Calculated properties

According to r²SCAN, Mg2Al4Se7S [R3m] has a volume of 24 Å³ per atom. At the r²SCAN level, Ru4B [P-6m2] shows a volume of 12 Å³ per atom. At the r²SCAN+U level, Cs5Ni2Fe3O10 [Cc] shows a volume of 18 Å³ per atom. At the r²SCAN level, Zn3CoTaN4 [Pm] shows a volume of 13 Å³ per atom. According to r²SCAN, OsCu2Zn3 [Cmmm] has a volume of 13 Å³ per atom. According to r²SCAN, Fe5B2P [I4/mcm] has a volume of 10 Å³ per atom. When Fe5B2P (I4/mcm) is measured, the volume is 9.70 Å³/atom (diffraction). According to r²SCAN+rVV10, arsenopyrite-type cobalt diantimonide has a volume of 20 Å³ per atom. According to r²SCAN, CaC2 [R-3m] has a volume of 14 Å³ per atom. In the lab, CaC2 (P-1) shows a volume of 16.32 Å³/atom (diffraction). According to r²SCAN+rVV10, rock-salt SnSe [Fm-3m] has a volume of 27 Å³ per atom. Experimentally, it has a volume of 27.27 Å³/atom (diffraction). According to r²SCAN, CoPd2Te2 [P321] (no spin) has a volume of 20 Å³ per atom. At the r²SCAN+U level, Mg5VO6 [P4/mmm] shows a volume of 9 Å³ per atom. At the r²SCAN level, TaRu [P2/m] shows a volume of 16 Å³ per atom. Experimentally, TaRu (P4/mmm) has a volume of 15.79 Å³/atom (diffraction). According to r²SCAN, V2NiCu [P4/nmm] has a volume of 12 Å³ per atom. At the r²SCAN level, Ca4SnO5 [P2_1/m] shows a volume of 16 Å³ per atom. According to r²SCAN+rVV10, RuO3 [Pm-3m] has a volume of 13 Å³ per atom. According to HSE06, AgPN2 [I-42d] has a volume of 11 Å³ per atom. According to r²SCAN+rVV10, NbCuAu3As3 [Cm] has a volume of 18 Å³ per atom. According to r²SCAN+rVV10, La3NbS5 [C2/m] has a volume of 23 Å³ per atom. At the r²SCAN level, Ca2PdZrO6 [P4/mmm] shows a volume of 12 Å³ per atom. At the r²SCAN+U level, MgNiZrO4 [P2] shows a volume of 11 Å³ per atom. According to r²SCAN, Ba3Sn3Bi4 [Cm] has a volume of 36 Å³ per atom. At the r²SCAN+rVV10 level, Ge2Sb4Se3 [R-3m] shows a volume of 28 Å³ per atom. According to r²SCAN+U, MnFe3In3GaO12 [Cmcm] has a volume of 11 Å³ per atom. According to r²SCAN, BaN2 (barium diazenide) [I4/mmm] has a volume of 19 Å³ per atom. As measured, BaN2 (C2/c) has a volume of 18.37 Å³/atom (295 K, diffraction).